First-principles data

CuSrN (P42/mmc, tetragonal) was studied in sX-LDA, where its calculated minimum vertical band gap equals 0.762 eV.
SrNbNO2 (I4cm) (-1% uniaxial strain along [110]) was studied in DFT-r2SCAN, where its strain-induced change in total energy equals 1.031 meV atom⁻¹ and its σ (uniaxial, tension positive) equals -2.475 GPa.
Au5Pt (Cmmm, orthorhombic) was studied in HISS, where its density of states within about 0.2 eV of the Fermi energy equals 0.212 states/eV per atom.
Within Hartree-Fock+SOC, KRb3Sr4BiAs3 (I4mm) is found to have a volume of 46.2 A^3/atom.
Within DFT-PBEsol, SnRh5 (R32, rhombohedral) is found to have a ΔE_f of -0.11 eV atom⁻¹.
Within DFT-PBEsol, LaCd2S3 (P-3m1, trigonal) is found to have a bulk modulus B_0 of 66 GPa.
Ca5Se4Te (I4/m) (-3% biaxial strain in the (001) plane) was studied in DFT-r2SCAN (remark: without LO-TO splitting), where its maximum zone-center phonon frequency (no LO-TO splitting) equals 243 cm⁻¹.
Within r²SCAN+D3(BJ), As2Se3 (arsenic triselenide) (C2/m, monoclinic) is found to have a shortest As nearest-neighbour distance of 2.415 Å and a maximum first-shell bond length around arsenic of 2.843 Å.
Within DFT-HSE06, MgGe2Zn4O7 (R3m) is found to have a calculated band gap E_g of 1.08 eV.
Within CAM-B3LYP, KFrF2 (R-3m, rhombohedral) (-1.2% equibiaxial strain in (0001)) is found to have a calculated band gap E_g of 10.04 eV.
Within rVV10, RuCu2Br6 (R-3, rhombohedral) is found to have a volume of 24.3 A^3/atom.
Cd2Si2PSbAs2 (C2, monoclinic) was studied in vdW-DF-cx (remark: doubtful: it includes the strain energy of another functional's geometry), where its mixing energy relative to Cd2Si2PAs3 and Cd2Si2PSb3 in the C2 structure equals 6.028 meV atom⁻¹.
AlMgAu6 (Fm-3m, cubic) was studied in HISS+SOC, where its calculated band gap E_g equals 0.00 eV.
Hf6N2O (P-31m, trigonal) (at a pressure of 5 GPa) was studied in HISS, where its volume equals 14.9 A^3/atom.
Within DFT-HSE06, CsKLi4AsP (Pmm2) (remark: without LO-TO splitting) is found to have a maximum zone-center phonon frequency (no LO-TO splitting) of 463 cm⁻¹.
AuCaBaSb (F-43m, cubic) was studied in PET-OMAD-S (machine-learned potential), where its Hill shear modulus equals 11.78 GPa, its isotropic Young's modulus in the Voigt–Reuss–Hill (VRH) scheme equals 32.26 GPa, its elastic modulus C11 equals 79.40 GPa, its elastic modulus C12 equals 22.16 GPa, its elastic modulus C44 equals 5.86 GPa and its ν_VRH equals 0.370.
Within DFT-PBEsol, Mo2Cr3Fe (R-3m) (+1.5% uniaxial strain along [11-20]) is found to have a density of states within about 0.2 eV of the Fermi energy of 1.490 states/eV per atom, a strain-induced change in total energy of 2.541 meV atom⁻¹ and a σ (uniaxial, tension positive) of 4.120 GPa.
Sr2GeI6 (R-3m) was studied in DSH (remark: doubtful: the k-mesh, or the interpolation on it, may be too coarse), where its calculated minimum vertical band gap equals 4.289 eV.
Within DFT-PBEsol, Pd3Ti2Mg (P4/mmm, tetragonal) is found to have a density of states within about 0.2 eV of the Fermi energy of 1.013 states/eV per atom, a Hill shear modulus of 55.20 GPa, an isotropic Young's modulus in the Voigt–Reuss–Hill (VRH) scheme of 146.5 GPa, an elastic modulus C11 of 204.9 GPa, an elastic modulus C12 of 85.68 GPa and an elastic modulus C13 of 121.7 GPa.
CuAuF6 (R-3, rhombohedral) (+3% [0001]/[11-20] shear strain) was studied in DFT (LDA) (remark: doubtful: it relaxed to a cell whose proportions differ from the given one's by over 8%), where its strain-induced change in total energy equals 1.147 meV atom⁻¹ and its shearing stress equals 1.027 GPa.
VFeIrNi (P-1) was studied in DFT-PBEsol (remark: doubtful), where its volume equals 11.9 A^3/atom.
Within PET-OMAD-S (machine-learned potential), Sn3Mg3S2Se4 (P-3m1, trigonal) is found to have a ΔE_f of -0.88 eV atom⁻¹.
Within DFT-PBEsol, Mg2SiO4 (magnesium orthosilicate) (Fd-3m, cubic) is found to have a ΔE_f of -2.88 eV atom⁻¹. Measurements on it find a formation enthalpy of -2130 kJ/mol (298.15 K).
PbGe3Si (Imm2, orthorhombic) (-3% uniaxial deformation along [010]) was studied in DFT-r2SCAN, where its volume equals 25.1 A^3/atom.
Al2In5As5P2 (R3m, rhombohedral) was studied in PET-MAD-S 1.6 (machine-learned potential), where its volume equals 26.0 A^3/atom.
BaSi2 (barium disilicide) (P6/mmm, hexagonal) was studied in DFT-HSE06, where its density of states within about 0.2 eV of the Fermi energy equals 0.500 states/eV per atom and its mean Fermi velocity ⟨v_F⟩ equals 6.933 10⁵ m/s.
Al3In2As5 (I-4m2, tetragonal) (at a pressure of 4 GPa) was studied in DFT-r2SCAN, where its lowest q = 0 optical phonon frequency ν_opt (minus sign if imaginary) equals 48.30 cm⁻¹.
Ba2ZnTeO6 (Fm-3m) was studied in HSE06@PBE, where its calculated band gap E_g equals 2.45 eV. Experiment gives Ba2ZnTeO6 (12-layer polytype, R-3m) a band gap of 3.52 eV (powder, UV-visible absorption).
TiLaO (P4/nmm, tetragonal) was studied in rVV10, where its ΔE_f equals -1.89 eV atom⁻¹.
AlHf4 (I4/m, tetragonal) was studied in DFT-r2SCAN, where its ΔE_f equals -0.14 eV atom⁻¹.
ZnMg2PbSe4 (Pm, monoclinic) was studied in DFT-HSE06, where its avg. NN distance at the Mg site (4 neighbors) equals 2.591 Å.
ZnPb4S4Se (R3m, rhombohedral) was studied in MACE-MPA-0 (machine-learned potential), where its volume equals 33.3 A^3/atom.